DFT results

crystal, symmetry, system, functional, atomic volume [Å^3/atom], experimental value
Ga₂B₄N₃P₃, No. 21, -, r²SCAN, 10.5, -
beta-CoGa, -, -, HSE, 11.4, volume = 11.98 Å³/atom (diffraction)
SnO2, Cc, -, SevenNet-l3i5 (machine-learned potential), 24.0, SnO2 (P42/mnm): volume = 11.92 Å³/atom (diffraction)
Ba₂BeN₂, No. 139, +1.5% uniaxial deformation along [100], revTPSS, 20.5, -